First-principles data

compound	space group	case	functional	remark	result	measured
PbSe5Sn4	#139	(110) slab, 12.0-Å-thick slab	PBEsol	-	mean distance to the closest neighbouring atom 2.804 Å; vertical distance between the film's topmost and bottommost nuclei 9.066 Å; minimum interatomic distance 2.777 Å	-
GePd2Si	#31	-	PET-OMAD-S (machine-learned potential)	-	formation energy -0.6 eV atom⁻¹	-
CSi6Sn	#6	-	PW91	-	near-Fermi-level density of states (DOS, window half-width ≈ 0.4 eV) 0.160 states/eV per atom	-
Ge3N8Sn3	#166	neutral Sn on the Ge site, 28 atoms/cell	rSCAN	-	theoretical largest E_g near the Fermi energy 1.300 eV; theoretical highest occupied to lowest unoccupied eigenvalue gap 1.300 eV	-
Bi2BrCd2IS4	#8	-	r2SCAN	-	theoretical density 6.135 g/cm³; mean distance to the closest neighbouring atom 2.665 Å; lattice parameter along the a axis 13.26 Å; unit-cell edge length b 4.071 Å; length of lattice vector c 9.817 Å; ∠(a, c) of the conventional cell 92.44 °	-
ε-zirconium dihydride	-	neutral vacant Zr site, 24 atoms/cell	optB86b-vdW	-	near-Fermi-level density of states (DOS, window half-width ≈ 0.4 eV) 0.256 states/eV per atom	-
BaSrHfTiO6	F-43m	neutral Sr-on-Ba antisite, 40-atom cell, from the pure elements	LDA	doubtful: it includes the strain energy of another functional's geometry	E_f 0.2 eV	-
NaTl	Fd-3m	(001) surface, 9.6 Å film	PET-OMat-S (machine-learned potential)	-	surface energy γ 0.3 J/m²	-
Ge4Si	C2/m	Bi substituting for Ge (site 2 of 4), 1 in 24	PBE	-	lattice parameter along the a axis 7.082 Å; unit-cell edge length b 4.082 Å; length of lattice vector c 16.69 Å; ⟨d_NN⟩ (dopant site, 4-fold coordination) 2.741 Å; volumetric strain based on volume per atom 3.203 %	-
tetragonal strontium titanate	#140	-	PBE	-	average volume per atom 12 Å3/atom	volume = 11.84 Å³/atom (diffraction)
PtSn4-type IrSn4	-	(001) slab, 6.3-Å-thick slab	r²SCAN+SOC	-	theoretical band gap E_g 0.0 eV	bulk IrSn4 (I41/acd): band gap = 0 eV (a metal, no gap)
Co2Pd	#139	(110) slab, 9.4-Å-thick slab	PBE	-	magnetization M 1.4 μB per atom	-